Simulation summary

With r2SCAN+rVV10, we obtain for Cs$_{2}$SnSe$_{3}$ in C2/m a volume of 39 Å³/atom. Experimentally, it has a volume of 41.20 Å³/atom (diffraction). Calculations on a neutral vacant Te site in CuCd$_{2}$GaTe$_{4}$ in I$\bar{4}$2m (under tellurium-rich conditions) with r2SCAN+rVV10 yield a formation energy of 2.7 eV. Calculations on C$_{2}$H$_{2}$N$_{6}$ in P2$_{1}$/c with r2SCAN+rVV10 yield a shear modulus of 5 GPa and a Young's modulus of 13 GPa. With r2SCAN+rVV10, we obtain for K$_{2}$(SeH)Br in P2$_{1}$/m a bulk modulus of 16 GPa.